Calculated properties

1. SrCu2P4 (space group I4/mmm): PET-MAD-S 1.6 (machine-learned potential) cell volume per atom 18.4 Å^3/atom
2. intermetallic Li2Pd3Zn (space group #123): MACE-MPA-0 (machine-learned potential) cell volume per atom 13.9 Å^3/atom
3. ordered Cs0.6Li0.4I (space group #44): r2SCAN meta-GGA cell volume per atom 42.7 Å^3/atom
4. zinc(II) oxide (space group #216): AFQMC cell volume per atom 11.9 Å^3/atom; vs observed: ZnO (P63mc): volume 11.90 Å³/atom (293 K, diffraction)
5. Al7As5Sb2 (space group R3m), at 6 GPa: r2SCAN meta-GGA cell volume per atom 22.9 Å^3/atom
6. ordered Mg0.5Hg0.5S (space group #160): r2SCAN meta-GGA cell volume per atom 24.3 Å^3/atom
7. Cu2SnTe3 (space group Imm2), at 1.5 GPa: PET-OMat-S (machine-learned potential) cell volume per atom 28.5 Å^3/atom
8. clausthalite (lead(II) selenide): N12 cell volume per atom 29.0 Å^3/atom; vs observed: volume 28.71 Å³/atom (diffraction)
9. intermetallic Hf4RhZn (space group #123): MACE-MPA-0 (machine-learned potential) cell volume per atom 19.2 Å^3/atom
10. barium carbonate (space group #160): MACE-MPA-0+D3(BJ) (machine-learned potential) cell volume per atom 15.6 Å^3/atom; vs observed: BaCO3 (Pnma): volume 15.23 Å³/atom (298 K, diffraction)
11. Ta3V2CN4 (space group #187): SCAN cell volume per atom 10.0 Å^3/atom
12. Cu2InGaS4 (space group I-4): HSE06 hybrid DFT cell volume per atom 20.2 Å^3/atom
13. Ca3MgN (space group Pm-3m): optB88-vdW cell volume per atom 24.7 Å^3/atom
14. ZrPt3B (zirconium platinum boride) (space group #221): optB88-vdW cell volume per atom 15.8 Å^3/atom
15. BaAg2PtSi (barium silver platinum silicide) (space group #107): HSE06 hybrid DFT cell volume per atom 22.4 Å^3/atom
16. ZrS (space group P4/nmm): GGA-PBEsol cell volume per atom 17.3 Å^3/atom; vs observed: volume 19.88 Å³/atom (diffraction)
17. intermetallic NiPdAu2In8 (space group #139): BEEF-vdW cell volume per atom 24.0 Å^3/atom
18. Mg3Zn3S2Te4 (space group Cm): HSE06 hybrid DFT cell volume per atom 27.6 Å^3/atom
19. stannite Cu2HgSiTe4 (space group I-42m), +3% biaxial strain in the (110) plane: HSE06 hybrid DFT cell volume per atom 29.4 Å^3/atom
20. Sr2IrRuFe2Ge4 (space group C222): PET-OMat-S (machine-learned potential) cell volume per atom 18.8 Å^3/atom
21. Ba2Y2O5 (barium yttrium oxide) (space group #46): MACE-MPA-0 (machine-learned potential) cell volume per atom 19.2 Å^3/atom
22. intermetallic SrLuPt2Ga2 (space group #164): AM05 cell volume per atom 21.0 Å^3/atom
23. Ti6C5 (titanium carbide) (space group #12): N12 cell volume per atom 10.6 Å^3/atom
24. Gd3ScS (gadolinium scandium sulfide) (space group #221): r2SCAN meta-GGA cell volume per atom 30.5 Å^3/atom
25. Mg4Zn4Se3S5 (space group #1): r2SCAN meta-GGA cell volume per atom 22.3 Å^3/atom
26. zinc cyanamide (space group #122), external pressure of 2 GPa: DFT-LDA cell volume per atom 12.1 Å^3/atom; vs observed: ZnCN2 (I-42d) at ambient pressure: volume 13.16 Å³/atom (293 K, diffraction)
27. Ti4AuAsO2 (space group P-6m2): r2SCAN meta-GGA cell volume per atom 13.2 Å^3/atom
28. In2Al2P3Sb (space group Amm2): r2SCAN meta-GGA cell volume per atom 25.1 Å^3/atom
29. aluminum nitride (space group #160): PET-OMat-S+D3(BJ) (machine-learned potential) cell volume per atom 10.4 Å^3/atom; vs observed: AlN (P63mc): volume 10.43 Å³/atom (diffraction)
30. AgZnInSeS2 (space group #1): r2SCANh cell volume per atom 23.8 Å^3/atom
31. Hg2Zn4S5Se (space group #160), biaxial ε∥ = -1%, (0001) plane: r2SCAN meta-GGA cell volume per atom 21.8 Å^3/atom
32. MoSbF6 (space group #148): GGA-PBEsol (remark: doubtful: two programs disagree under PBEsol) cell volume per atom 16.7 Å^3/atom